Calculated properties

Compound	Symmetry	System	Theory	Remark	Result	experiment
rock-salt TaC	Fm-3m	-	DFT-r2SCAN	-	density of states N(E) averaged over approximately EF ± 0.2 eV 0.305 states/eV per atom; avg. Fermi velocity vF 9.979 10⁵ m/s	-
Cu	I4/mmm	under an applied pressure of 9 GPa	DFT-PBE	-	atomic volume 11 A^3/atom	Cu (Fm-3m) at ambient pressure: volume = 11.81 Å³/atom (diffraction)
As3Ga2In	P3m1	-	GFN1-xTB (tight binding)	without LO-TO splitting	highest-frequency Γ mode without LO–TO splitting 246 1/cm	-
BrI7Pb2Sn2	-	sheet, in-plane strain: +4%, biaxial	DFT-PBE	-	strain energy 10.28 meV atom⁻¹; average in-plane stress (tensile positive) 0.652 N/m	-
FeO6Pb2Ta	P4/mmm	-	SevenNet-0 (machine-learned potential)	not the ground state	frequency of the lowest Γ-point optical mode (negative values denote imaginary frequencies) -103.4 1/cm	-
NbSSe3Ta	P3m1	+3% biaxial strain parallel to (0001), zero out-of-plane strain	DFT (LDA)	-	calculated band gap Eg 0.0 eV	-
Sr2HfGeO6	Fm-3m	-	r2SCAN+D3(BJ)-ATM	-	static k value 25	-
Co2Mn3Ni	P4/mmm	-	LDA (VWN)	-	density of states N(E) averaged over approximately EF ± 0.2 eV 0.907 states/eV per atom; spin polarization near the Fermi level 54.10 %; largest atomic spin magnetic moment 3.123 Bohr magnetons	-
GaGe2InTe5	P3m1	(0001)-plane biaxial strain: -2%	DFT (LDA)	doubtful: the k-mesh, or the interpolation on it, may be too coarse	density of states N(E) averaged over approximately EF ± 0.2 eV 0.412 states/eV per atom	-
CuPt-ordered GaAlAs2	R3m	-1.5% uniaxial strain along [1-100]	PET-OMat-S (machine-learned potential)	-	atomic volume 23 A^3/atom	-
AlGa2Sb3	Imm2	-	GLLB-SC	-	calculated band gap Eg 0.7 eV	-
C2Ge2Si3Ta	P3m1	under an applied pressure of 6 GPa	rev-vdW-DF2	-	lattice constant a 2.977 Å; unit cell dimension c 14.81 Å; ρ 6.347 g/cm3; average nearest-neighbor distance ⟨dNN⟩ 2.118 Å; avg. 1NN shell distance (Ta site) 2.092 Å	-
MgZnO2	P3m1	+3% biaxial strain in the (0001) plane, other dimensions held	DFT-PBEsol	-	frequency of the lowest Γ-point optical mode (negative values denote imaginary frequencies) 138.4 1/cm; mean high-frequency relative permittivity 3.936; long-wavelength index of refraction (isotropic average) 1.984	-
AuCuSn2	P-3m1	-	optB88-vdW	-	K0 74 GPa	-
Co2NiSi2Ti	Pmn21	-	DFT-PBE	-	ρ 6.386 g/cm3; average nearest-neighbor distance ⟨dNN⟩ 2.337 Å; lattice constant a 3.643 Å; b lattice parameter 5.851 Å; unit cell dimension c 6.847 Å; average distance from the Ti site to its 12 nearest neighbors 2.687 Å	-
C4Ta3W	C2/c	-0.8% uniaxial deformation along [100]	DFT (LDA)	-	calculated band gap Eg 0.0 eV	-